First-principles data

- NiCr2O4 (I41/amd): r2SCAN+U incompressibility 195 GPa; vs measured: bulk modulus = 183 GPa (powder, 300 K, synchrotron XRD in helium-loaded diamond-anvil cell)
- monoclinic Hf6O11S (P21/c): r2SCAN incompressibility 190 GPa
- tetragonal Li2CdSiO4 (I-42m): r2SCAN incompressibility 89 GPa
- rhombohedral ThSiN (R-3m): r2SCAN incompressibility 106 GPa
- tetragonal MgIn2Se4 (I-4): r2SCAN incompressibility 30 GPa
- monoclinic Ge3I4Br2 (C2/m): r2SCAN+rVV10 incompressibility 17 GPa